Simulation summary

Q: What does rMS-RPBEl give for LuTeCl [P4/nmm]?
A: The atomic volume is 24.4 Å3/atom.

Task: estimate the DFT-PBEsol result for Cd5Mg3Se4Te4 [R3m].
Answer: atomic volume 30.5 Å3/atom

Q: What does PET-OMat-S (machine-learned potential) give for Cd5S2Se3 [R3m] (+0.5% biaxial strain in the (0001) plane)?
A: The atomic volume is 28.5 Å3/atom.

Q: What does OFR2 give for Pd4Se (palladium selenide) [P-421c] (+2.4% strain applied along the [001] axis)?
A: The atomic volume is 15.6 Å3/atom.

Task: estimate the Hartree-Fock result for ordered Hg0.8Zn0.2S [I-4m2] (-0.5% strain applied along the [100] axis).
Answer: atomic volume 26.5 Å3/atom

Task: estimate the DFT-PBEsol result for Na4H4TeS3 [P1].
Answer: atomic volume 17.6 Å3/atom

Task: estimate the DFT-HSE06 result for BaSi2 (barium silicide) [P6/mmm].
Answer: atomic volume 24.8 Å3/atom
As measured, it has a volume of 26.87 Å³/atom (diffraction).

Q: What does DFT-HSE06 give for Si4CGe3 [Amm2]?
A: The atomic volume is 18.4 Å3/atom.

Q: What does DFT-r2SCAN give for Na2SrSnS4 (sodium strontium tin sulfide) [I-42m]?
A: The atomic volume is 23.2 Å3/atom.
Measurements on Na2SrSnS4 (R3c) find a volume of 24.32 Å³/atom (296 K, diffraction).

Task: estimate the DFT-r2SCAN result for Cr2Tl intermetallic [I4/mmm].
Answer: atomic volume 14.9 Å3/atom

Q: What does DFT (LDA) give for Ga4N3Sb [Pm]?
A: The atomic volume is 15.5 Å3/atom.

Task: estimate the DFT-r2SCAN result for LaPtZn intermetallic [P-6m2].
Answer: atomic volume 22.5 Å3/atom